HSE predicts that Y$_2$S$_3$ (No. 164) has a theoretical minimum direct band gap of 3.042 eV. Measurements on Y2S3 (monoclinic, P21/m) find a band gap of 2.58 eV.
B1WC predicts that Li$_2$HgSiS$_3$Se (No. 8) has a theoretical minimum direct band gap of 2.833 eV.
SCAN predicts that rutile SnO2 (P42/mnm) (-0.75% biaxial strain in the (100) plane) has a theoretical minimum direct band gap of 1.773 eV. Experiment gives unstrained SnO2 (P42/mnm) a band gap of 3.6 eV (0 K).
r2SCAN+D3(BJ) gives PtSSe (No. 12) (+1.2% isotropic strain within the (100) plane) a theoretical minimum direct band gap of 1.069 eV.
HSE12 predicts that B3AlP3As (Amm2) has a theoretical minimum direct band gap of 1.125 eV.
r2SCANh predicts that In$_2$AlGaSe$_6$ (No. 1) (pressurized to 6 GPa) has a theoretical minimum direct band gap of 2.105 eV.
RS-DDH predicts that ScAlN2 (P3m1) has a theoretical minimum direct band gap of 4.486 eV.
HSE predicts that delafossite CuGaO2 (R-3m) (+1.6% uniaxial strain along [0001]) has a theoretical minimum direct band gap of 3.682 eV. In experiments on unstrained CuGaO2 (Pna21), the band gap is 1.47 eV (powder, diffuse reflectance absorption edge).
DD-RSH-CAM gives SrMgSe$_4$ (No. 23) a theoretical minimum direct band gap of 2.917 eV.
r²SCAN predicts that ZrSn2SSe5 (P3m1) (on the lattice of TiSn2SSe5) has a theoretical minimum direct band gap of 1.179 eV.
HSE gives AuGaTe2 (I-42d) a theoretical minimum direct band gap of 0.269 eV.
HSE predicts that monoclinic Ba$_2$BiTaO$_6$ (+2% strain along the [001] axis, no transverse cell relaxation) has a theoretical minimum direct band gap of 3.507 eV. Measurements on Ba2BiTaO6 (R-3) find a band gap of 3.2 eV (film, 40 nm, optical absorption).
HSE gives rock salt MgSe (No. 225) (uniaxially strained by -1.2% along [001]) a theoretical minimum direct band gap of 3.579 eV. In the lab, unstrained MgSe (zinc blende, F-43m) shows a band gap of 4.05 eV (300 K).
r²SCAN gives HfGeO$_4$ (No. 65) (pressurized to 20 GPa) a theoretical minimum direct band gap of 2.606 eV.
MGGAC predicts that Ba$_2$LaTaO$_6$ (No. 12) (-3% isotropic strain within the (001) plane) has a theoretical minimum direct band gap of 4.459 eV.
HSE gives zinc blende CdSe (+2.4% isotropic strain within the (110) plane) a theoretical minimum direct band gap of 1.294 eV. In the lab, unstrained CdSe (sphalerite, F-43m) shows a band gap of 1.7 eV (300 K, direct).
HISS gives Cu$_2$CdPbS$_2$Se$_2$ (No. 42) (lattice parameters set to Cu$_2$CdVS$_2$Se$_2$ values) (remark: doubtful) a theoretical minimum direct band gap of 0.754 eV.
HISS gives Al2PSb (Cm) a theoretical minimum direct band gap of 1.751 eV.
HSE06+D3 gives NbSe2I2 (C2/m) a theoretical minimum direct band gap of 1.921 eV.
rMS-RPBEl predicts that antiperovskite Ca$_3$SnO has a theoretical minimum direct band gap of 0.146 eV.
B1WC gives B$_2$BrI$_5$ (No. 6) (pressurized to 6 GPa) a theoretical minimum direct band gap of 2.898 eV.
GW (G0W0@HSE06) predicts that Sb$_2$O$_3$ (No. 14) ((010) biaxial strain, ε$_∥$ = -3.6%, ε$_⊥$ = 0) has a theoretical minimum direct band gap of 3.651 eV. Experiment gives unstrained Sb2O3 (orthorhombic, Pccn) an optical gap of 3.3 eV.
DD-PBE0 predicts that InVO$_4$ (No. 30) has a theoretical minimum direct band gap of 3.980 eV.
HSE predicts that InNbO$_4$ (No. 119) has a theoretical minimum direct band gap of 3.802 eV.